Q: What does GGA-PBEsol give for delta3-molybdenum mononitride ((0001) plane strained biaxially by +0.8%)?
A: The mean atomic volume is 10.0 Å³/atom.
When unstrained MoN (P63mc) is measured, the volume is 10.01 Å³/atom (diffraction).

Task: estimate the MACE-MPA-0 (machine-learned potential) result for ZrSiC$_2$ (space group P6$_3$mc, hexagonal).
Answer: mean atomic volume 13.3 Å³/atom

Q: What does GGA-PBEsol give for Sc$_2$V$_2$PtCu (space group P4/mmm, tetragonal) (at 12 GPa)?
A: The mean atomic volume is 14.7 Å³/atom.

Task: estimate the SevenNet-0 (machine-learned potential) result for zinc-blende AlAs (space group F-43m).
Answer: mean atomic volume 23.5 Å³/atom
Measurements on it find a volume of 22.67 Å³/atom (diffraction).